Calculated properties

Q: What does r²SCAN+rVV10 give for Ca4ZrO6 (space group C2/m)?
A: The volume is 14.2 Å3/atom.

Task: estimate the r²SCAN+rVV10 result for BrIrSe (space group #62).
Answer: calculated band gap 1.09 eV

Task: estimate the r²SCAN+U result for Ca₃Fe₅O₁₂ (space group #146).
Answer: volume 10.7 Å3/atom

Task: estimate the DFT (r2SCAN) result for C₂FeLiO₆ (space group #148).
Answer: formation energy from the elements -1.67 eV/atom

Task: estimate the r²SCAN+U result for Cs₂MnO₃ (space group #63).
Answer: formation energy from the elements -1.77 eV/atom

Task: estimate the hybrid DFT (HSE06) result for AgP₂ScSe₆ (space group #163).
Answer: calculated direct gap E_g^dir 2.57 eV

Q: What does hybrid DFT (HSE06) give for AuCs₃Se₂ (space group #167)?
A: The calculated band gap is 2.86 eV.

Measurements on YAlO3 (P63/mmc) find a volume of 12.34 Å³/atom (diffraction).
Task: estimate the DFT (r2SCAN) result for YAP (yttrium monoaluminate).
Answer: volume 10.2 Å3/atom

Task: estimate the DFT (r2SCAN) result for ZrNi4Al8 (space group R-3m).
Answer: volume 15.5 Å3/atom

Q: What does r²SCAN+rVV10 give for ordered W₀.₅Mo₀.₅Cl₃ (space group #1)?
A: The calculated direct gap E_g^dir is 1.75 eV.

Task: estimate the r²SCAN+U fit to orders result for CoFeO₅P (space group #15) (transition: Néel).
Answer: Néel temperature in the mean-field approximation from a fit to the energies of magnetic configurations 406 K, Curie-Weiss temperature from energy mapping -276 K, magnon bandwidth from energy mapping 58 meV and magnon speed from a fit to the energies of magnetic configurations 16.2 km s⁻¹

Task: estimate the r²SCAN+rVV10 result for Ba₂HfS₄ (space group #139).
Answer: mass per unit volume 5.06 g/cm³ and cohesive energy E_c 5.61 eV/atom

Q: What does r²SCAN+rVV10 fit to orders give for CrCsTe (space group #129)?
A: The magnon bandwidth from energy mapping is 106 meV, the Curie-Weiss temperature from energy mapping is -1096 K and the magnon speed from a fit to the energies of magnetic configurations is 37.5 km s⁻¹.

Task: estimate the DFT (r2SCAN) result for Ge₂Li₄N₆Sr₃ (space group #12).
Answer: calculated direct gap E_g^dir 2.94 eV

Task: estimate the DFT (r2SCAN) result for CoB₂O₄ (cobalt metaborate) (space group #44).
Answer: volume 8.3 Å3/atom

Q: What does rev-vdW-DF2 give for TiCl3 (space group R-3c)?
A: The magnetic moment is 0.25 μ_B/atom.